Within DFT-HSE06, ZrAgGa2 (space group P4/mmm) (remark: doubtful) is found to have a mean Fermi velocity of 7.775 10⁵ m/s.
Sr4Bi2O (space group I4/mmm) was studied in DFT-PBEsol, where its highest zone-centre vibration of the computed cell equals 274.8 cm⁻¹.
Within DFT-r2SCAN, wurtzite ZnS (space group P6_3mc) ((10-10) in-plane biaxial strain of -1%) is found to have a volume of 19.3 Å³ per atom. In experiments on unstrained ZnS (P63mc), the volume is 19.81 Å³/atom (diffraction).
Within DFT-r2SCAN, Rb2CsKAg4Se4 (space group C2/m) (remark: without LO-TO splitting) is found to have a top optical phonon of 172 cm⁻¹.
SrMg3S4 (space group Cmmm) was studied in GLLB-SC, where its mean electron mass equals 0.39 electron masses.
Within DFT-r2SCAN, Ta3Ru (space group Cmcm) is found to have a density of 15.99 g/cm³, a mean distance to the nearest neighbour of 2.774 Å, a lattice constant a of 6.482 Å, a lattice constant b of 9.065 Å, a lattice constant c of 4.551 Å and a mean distance from the Ta site to its 14 nearest neighbours of 2.975 Å.
Within DFT-PBEsol, YAlP2 (space group P3m1) is found to have a static permittivity of 12.5.
Within rVV10, AuAs (space group P4/nmm) is found to have a volume of 20.5 Å³ per atom.
Within DFT-r2SCAN, Ta2NbWO6 (space group R3) is found to have a volume of 11.3 Å³ per atom.
Within DFT-PBEsol, Fe2Ni2Al (space group R-3m) is found to have a net moment of 1.11 μB per atom.
Within DFT-r2SCAN, TaTi2AlB8 (space group P6/mmm) is found to have a volume of 8.7 Å³ per atom.
Zn4SSeTe2 (space group Cm) was studied in DFT-HSE06, where its calculated smallest direct gap equals 1.349 eV.
Mg3Cu2In (space group P4/mmm) ((001) in-plane biaxial strain of -1.5%) was studied in DFT-PBEsol, where its volume equals 17.2 Å³ per atom.
Within rSCAN, MgCdSe2 (space group P4/mmm) is found to have a density of states within about 0.2 eV of the Fermi level of 0.071 states/eV per atom.
Ba2ZrTaO6 (space group Fm-3m) (on the lattice of Ba2TiTaO6) was studied in DFT-r2SCAN, where its mean distance to the nearest neighbour equals 2.170 Å and its mean distance from the Zr site to its 6 nearest neighbours equals 2.069 Å.
A15 Zr3Au was studied in PET-OMAD-S (machine-learned potential), where its shear modulus (Hill average) equals 60.49 GPa, its Young's modulus (Hill average) equals 155.0 GPa, its elastic constant C11 equals 221.4 GPa, its elastic constant C12 equals 66.68 GPa, its elastic constant C44 equals 51.26 GPa and its Poisson's ratio (Hill average) equals 0.281.